When the B2 RhGd (111) surface is calculated with r2SCAN meta-GGA, the surface energy is 1.36 J m-2.

When cotunnite HfO2 is calculated with HSE06 hybrid DFT, the κL along a at 300 K (HSE06, BTE) is 7.36 W m-1 K-1, the HSE06 phonon thermal conductivity in the b direction at 300 K from Boltzmann transport theory is 8.20 W m-1 K-1, the lattice thermal conductivity along the c axis at 300 K (BTE, HSE06) is 5.73 W m-1 K-1, the HSE06 BTE mean free path Λ50 at 50% thermal conductivity accumulation at 300 K is 9.8 nm, the mean lattice contribution to the thermal conductivity at 300 K with all elements monoisotopic (Boltzmann equation, HSE06) is 7.12 W m-1 K-1 and the HSE06-BTE ratio of four-phonon to total scattering for heat-conducting modes at T = 300 K is 9.4 %. In experiments on HfO2 (monoclinic, P21/c), the thermal conductivity is 1.14 W/(m K). In experiments on HfO2 (phase not stated), the thermal conductivity is 1.7 W/(m K) (typical insulator ceramic).

We ran r²SCAN+U on layered CrLiO2 and found that its site magnetic moment (max.) is 2.41 μ_B, its net magnetization is 0.00 T and its energy gain of the FM state over the most stable alternative spin configuration is -45 meV per magnetic atom. Measurements on CrLiO2 (R-3m) find an ordered moment of 2.68 μB (for Cr, neutron diffraction).

We ran r2SCAN meta-GGA on the SnAg3Mg (151) surface (Cmcm) and found that its work function Φ is 4.28 eV.